{"formula": "Ba2LuAsO6", "sg": "Fm-3m", "xc": "DFT (PBEsol)", "V/N [Å³/atom]": 13.3}
{"formula": "IrAg2Co3", "sg": "P2/m", "xc": "r2SCAN meta-GGA", "V/N [Å³/atom]": 13.9}
{"formula": "ordered HgS0.5Te0.5", "sg": "P-4m2", "case": "+1% biaxial strain in the (001) plane", "xc": "SCAN+rVV10", "V/N [Å³/atom]": 29.7}
{"formula": "SrNi2As2", "sg": "I4/mmm", "case": "+1.5% biaxial strain in the (100) plane", "xc": "MACE-MPA-0 (machine-learned potential)", "V/N [Å³/atom]": 18.4}
{"formula": "MgCdSn2As4", "sg": "I-4", "xc": "HISS", "V/N [Å³/atom]": 27.5}
{"formula": "ReMo2S3Se2Te", "sg": "Cm", "xc": "r2SCAN+D3(BJ)", "V/N [Å³/atom]": 20.0}
{"formula": "ordered ZnSn0.5Si0.5As2", "sg": "I-42m", "case": "+0.8% biaxial strain in the (001) plane", "xc": "r2SCAN meta-GGA", "V/N [Å³/atom]": 23.4}
{"formula": "RbKZnO2", "sg": "I4mm", "xc": "HSE06 hybrid DFT", "V/N [Å³/atom]": 22.2}
{"formula": "ordered Hf0.5Zr0.5Ti4Mn", "sg": "P-1", "xc": "DFT (PBEsol)", "V/N [Å³/atom]": 16.2}
{"formula": "ordered AlP0.25As0.75", "sg": "Amm2", "case": "at 2 GPa", "xc": "WC", "V/N [Å³/atom]": 21.7}
{"formula": "SnB2Se4", "sg": "I422", "xc": "PET-OMat-S (machine-learned potential)", "V/N [Å³/atom]": 22.1}
{"formula": "Sc4TiVNi6", "sg": "C2/m", "xc": "HISS", "V/N [Å³/atom]": 14.8}
{"formula": "Cs2SnClBr5", "sg": "I4mm", "xc": "DFT (PBEsol)", "V/N [Å³/atom]": 34.5}
{"formula": "t-elemental selenium", "case": "+4.5% biaxial strain in the (0001) plane", "experiment": "unstrained Se (P3221): volume 27.10 Å³/atom (diffraction)", "xc": "DFT-LDA", "remark": "doubtful: it relaxed to a cell whose proportions differ from the given one's by over 8%", "V/N [Å³/atom]": 24.3}
{"formula": "Pb2CdS2Se", "sg": "P-3m1", "case": "at 2 GPa", "xc": "DFT-LDA", "V/N [Å³/atom]": 23.0}
{"formula": "CsCl-type iron monosilicide", "case": "at 3 GPa", "xc": "DFT-LDA", "V/N [Å³/atom]": 9.8}
{"formula": "Li2TlAsI6", "sg": "R-3", "case": "-1% uniaxial strain along [0001]", "xc": "DFT (PBEsol)", "V/N [Å³/atom]": 35.6}
{"formula": "Ag2SiS3", "sg": "P2_1/c", "xc": "DFT (PBEsol)", "V/N [Å³/atom]": 20.5}
{"formula": "Pb4S3Te", "sg": "R3m", "xc": "vdW-DF2", "V/N [Å³/atom]": 38.3}
{"formula": "Si3MoRu2", "sg": "P4/mmm", "xc": "r2SCAN meta-GGA", "V/N [Å³/atom]": 12.8}
{"formula": "Bi2AsPSe8", "sg": "P1", "xc": "vdW-DF3-opt2", "V/N [Å³/atom]": 27.3}
{"formula": "Zn3S2Se", "sg": "Cmc2_1", "xc": "PET-OMat-S+D3(BJ) (machine-learned potential)", "V/N [Å³/atom]": 20.5}
{"formula": "SrPdSb", "sg": "P-6m2", "case": "+2% uniaxial strain along [1-100]", "xc": "r2SCAN-L", "V/N [Å³/atom]": 27.4}
{"formula": "α-tungsten(VI) chloride", "case": "at 2 GPa", "experiment": "WCl6 (R-3) at ambient pressure: volume 25.50 Å³/atom (diffraction)", "xc": "rev-vdW-DF2", "V/N [Å³/atom]": 22.6}